Computed values

With rev-vdW-DF2, we obtain for Ba2BiTaO6 in C2/m (+2% uniaxial strain along [100]) a volume of 16.3 Å^3/atom. With PET-MAD-S 1.6 (machine-learned potential), we obtain for cubic InTe (indium monotelluride) in Pm-3m a volume of 28.5 Å^3/atom. Measurements on InTe (Fm-3m) find a volume of 29.22 Å³/atom (diffraction). With r²SCAN, we obtain for In3GaTe3Se in Cm (-0.75% uniaxial strain along [010]) a volume of 27.9 Å^3/atom. With r²SCAN, we obtain for orthorhombic HfSn2SiO8 in Immm a volume of 11.1 Å^3/atom. Calculations on tetragonal Sr2Cu2CdO2Se2 in I4/mmm with r²SCAN yield a volume of 18.3 Å^3/atom. With r²SCAN, we obtain for tetragonal In7P5As2 in I-4m2 a volume of 26.5 Å^3/atom. Calculations on triclinic CaGe2O5 (at 3 GPa) with HSE yield a volume of 11.2 Å^3/atom. Experimentally, CaGe2O5 (P-1) at ambient pressure has a volume of 11.35 Å³/atom (diffraction). Calculations on WGe2 in P6222 with BEEF-vdW yield a volume of 15.5 Å^3/atom. With GGA-PBEsol, we obtain for Ba2CdN2 in I4/mmm (-0.5% uniaxial strain along [110]) a volume of 23.2 Å^3/atom. With HSE, we obtain for tetragonal Ru4PdGa5 in P4/mmm a volume of 13.6 Å^3/atom. With HSE, we obtain for α-nickel molybdate (+2.4% biaxial strain in the (001) plane) a volume of 12.6 Å^3/atom. Calculations on HfPt3Zn2 in P4/mmm with GGA-PBEsol yield a volume of 15.0 Å^3/atom. Calculations on orthorhombic Si3GeC2 in Cmc2_1 (-0.5% uniaxial strain along [100]) with HSE yield a volume of 13.1 Å^3/atom. Calculations on cubic Cs3ScBr6 in Fm-3m with MACE-MPA-0+D3(BJ) (machine-learned potential) yield a volume of 43.0 Å^3/atom. Calculations on orthorhombic Pt2Al in Pmma (-1% biaxial strain in the (100) plane) with MEAM (force field) yield a volume of 14.3 Å^3/atom. Calculations on zinc-blende SiGe with Tersoff (force field) yield a volume of 21.3 Å^3/atom.